| Crystal | Space group | System | Theory | Remark | Result | observed |
|---|---|---|---|---|---|---|
| fluorite-type Al₂Au | - | - | SCAN | - | volume 17.8 Å³/atom | volume = 18.00 Å³/atom (diffraction) |
| SnGeSb₄Te₈ | - | two-dimensional structure | PBEsol | - | ionization energy 4.66 eV | - |
| AlIn₂NP₂ | P3m1 | - | PBEsol | - | energy of formation -0.15 eV/atom | - |
| Si₂GeO₆ | C222 | ε_[100] = +2%, uniaxial | PBEsol | - | volume 14.7 Å³/atom | - |
| rutile SnO₂ | - | under biaxial strain of +1.2% in the (110) plane | PBE | without LO-TO splitting | top optical phonon 687 cm-1 | unstrained SnO2 (rutile (cassiterite), P42/mnm): highest zone-centre phonon = 773 cm⁻¹ (Raman) |
| CrSnTe₃ | - | two-dimensional structure, in the unit cell of GeCrTe₃ | PBE | - | density of states within about 0.2 eV of the Fermi level 0.211 states/eV per atom; spin polarisation near the Fermi level -40.11 %; largest spin moment on one atom 2.911 μB | - |
| Be₃Cd₃S₅Te | P3m1 | - | PET-OMat-S (machine-learned potential) | - | bulk modulus 57 GPa | - |
| CaBaSb₄O₁₂ | P3̄1m | under biaxial strain of -1.6% in the (0001) plane | PBEsol | - | calculated smallest direct gap 3.263 eV | - |